Simulation summary

Crystal  Space group  System  Method  Mean atomic volume [Å^3/atom]  experiment
tetragonal SnZrBa2O6  P4/mmm  -  PET-OMat-S (machine-learned potential)  14.9  -
tetragonal TaTiN2  I4_1/amd  -  GGA-PBE  10.2  -
cubic VAgKF6  F-43m  -  PET-OMat-S (machine-learned potential)  17.9  -
tetragonal MnBaSb2  I-4m2  under an applied pressure of 8 GPa  r2SCAN meta-GGA  26.7  MnBaSb2 (I4/mmm) at ambient pressure: volume 31.22 Å³/atom (diffraction)
hexagonal HgKSb  P6_3/mmc  uniaxial [1-100] strain of -4.5%  GGA-PBEsol  33.4  -
orthorhombic TiSnBa2O6  Amm2  -  GGA-PBEsol  13.6  -
orthorhombic VHfSiGe  Pmm2  (001) in-plane biaxial strain of +3.6%  GGA-PBE  17.0  -
rutile-type silica  -  uniaxial [110] strain of -1.2%  MACE-MPA-0 (machine-learned potential)  8.0  unstrained SiO2 (P42/mnm): volume 7.75 Å³/atom (diffraction)